First-principles data

We ran rev-vdW-DF2 on MoW3Te8 (Pm) and found that its ΔHf is -0.12 eV/atom.

We ran SCAN on a V(Ta)⁰ center in K2TaNbO6 (Fm-3m) (40-atom cell, from the pure elements) (remark: doubtful: it includes the strain energy of another functional's geometry) and found that its formation enthalpy is 18.72 eV.

When NbMoN2 (P63/mmc) is calculated with MACE-MPA-0 (machine-learned potential), the elastic constant C44 is 161.6 GPa.

When NbV2B3 (I4/mmm) is calculated with PBEsol (remark: doubtful: it includes the strain energy of another functional's geometry), the formation energy referenced to the Fm-3m phases of VB and NbB is 70.10 meV per atom.

When a thin film exposing the (100) face of Pt2GeSi (about 8 Å thick ({110} on the underlying tetragonal axes)) is calculated with PBE, the DOS near EF (about ±0.2 eV) is 0.285 states/eV per atom.

We ran LDA (VWN) on B20 NiSi (P213) and found that its DOS near EF (about ±0.4 eV) is 0.354 states/eV per atom.

We ran PBE on a thin film exposing the (110) face of WGeSi (about 14 Å thick, with Ti for the outermost Ge) and found that its DOS at the Fermi level is 0.708 states/eV per atom, its degree of spin polarisation around EF is -27.98 % and its largest on-site spin moment is 0.307 μB.

We ran PBEsol on the TaNb3N4 (1 0 0) surface (Imm2) (5.9 Å film) and found that its vacuum work function is 3.94 eV.

We ran PBE on CuNiSn8 (C222) (remark: doubtful: it includes the strain energy of another functional's geometry) and found that its formation energy referenced to the Ccce phases of CuSn4 and NiSn4 is -1.694 meV per atom.

We ran LDA on L12-ordered Au3Ag and found that its DOS near EF (about ±0.4 eV) is 0.285 states/eV per atom.

We ran PBE on the CuPt-type InGaAs2 (11-20) surface (8.3 Å film) (remark: doubtful: it includes the strain energy of another functional's geometry) and found that its specific surface energy is 0.46 J/m2.

When Ba2Sr3CdO6 (Pmm2) is calculated with SevenNet-l3i5 (machine-learned potential), the ΔHf is -2.33 eV/atom.

We ran PBE+D3(BJ) on a nanosheet of Pt4SeS7 (P3m1) (1 layer) and found that its energy of cleavage is 0.58 J/m2.

When the InAlPSb (11-20) surface (P3m1) (6.4 Å film) is calculated with PBE, the specific surface energy is 0.32 J/m2.

When Pt4Bi5P3 (R3) is calculated with PBEsol, the ΔHf is -0.29 eV/atom.

As measured, GaS (3-layer polytype, R-3m) has a band gap of 2.55 eV (film, room-temperature photoluminescence). When a nanosheet of GaS (gallium(II) sulfide) (R-3m) (1 layer) is calculated with LDA, the calculated min. direct gap is 2.425 eV.

We ran MACE-MPA-0 (machine-learned potential) on a V(Si)⁰ center (site 1 of 2) in PbSiC2 (P3m1) (32-atom cell, from the pure elements) and found that its formation enthalpy is 5.43 eV.

When an In(Hg) center (next to 1 S and 3 Te) in Hg2STe (R3m) (1 in 14) is calculated with PBEsol, the energy of substitution is -0.51 eV.

We ran PBE+D3 on a nanosheet of CdI2-type tin diselenide (2 layers) and found that its electron effective mass m* is 0.31 m₀.

We ran PET-OMat-S (machine-learned potential) on CdMn3Te4 (P-3m1) (remark: not the ground state) and found that its bulk modulus B0 is 37 GPa.

We ran r2SCAN on a nanosheet of rhombohedral chromium(III) chloride (R-3) (1 layer) and found that its valence band maximum below the vacuum level is 7.42 eV.

When undoped Al2Se3 (α, monoclinic, Cc) is measured, the band gap is 3.1 eV. We ran PBEsol on a He(i)⁰ center in Al2Se3 (aluminum selenide) (Cc) (30-atom cell) and found that its calculated maximum bandgap in the neighbourhood of the Fermi energy is 1.843 eV and its calculated HOMO-LUMO energy gap ΔEHL is 1.843 eV.

When a (0 1 0)-oriented surface of TiSi (titanium monosilicide) (Cmmm) (12.3 Å film) is calculated with PBEsol, the specific surface energy is 1.39 J/m2.

In experiments on bulk BP (F-43m), the band gap is 2.0 eV (298 K). We ran revPBE on the cubic boron phosphide (1 1 0) surface (8.0 Å film) and found that its calculated bandgap is 0.58 eV.

When CrTaO4 (chromium tantalate) (Cmmm) is calculated with PET-OMat-S (machine-learned potential) (remark: without LO-TO splitting), the highest Γ-point phonon frequency is 791 1/cm.

In experiments on SiO2 (P42/mnm), the volume is 7.79 Å³/atom (diffraction). When stishovite (silica) (P42/mnm) is calculated with LDA, the average volume per atom is 7.7 Å^3/atom.

When a sheet of CeLaTe6 (Amm2) (1 layer) is calculated with LDA, the magnetic moment per atom is 0.06 μB per atom.

When Sr3Ca3Hg4 (Amm2) is calculated with rSCAN (remark: doubtful: it includes the strain energy of another functional's geometry), the ΔHf is -0.49 eV/atom.

When CuAu-ordered GaAlAs2 (P-4m2) is calculated with PBE, the a is 4.058 Å, the cell length c is 5.733 Å, the mass density is 4.336 g/cc, the average nearest-neighbor distance ⟨dNN⟩ is 2.482 Å and the avg. distance from As to its 4 NNs is 2.484 Å.

Experiment gives SnS (Pnma) an ionisation energy of 4.71 eV (single crystal, 300 K, XPS). We ran r2SCAN on the alpha-tin monosulfide (0 1 0) surface (Pnma) (6.0 Å film) and found that its valence band maximum below the vacuum level is 5.32 eV.

When a B(Si) center (site 1 of 3) in Ge3Si3N8 (Pm) (1 in 6) is calculated with PBE (remark: doubtful), the net spin magnetic moment per cell is 0.486 μB and the largest on-site spin moment is 0.189 μB.

We ran PET-OMat-S (machine-learned potential) on Mg2Cd4ZnHgTe8 (Imm2) and found that its average volume per atom is 35.1 Å^3/atom.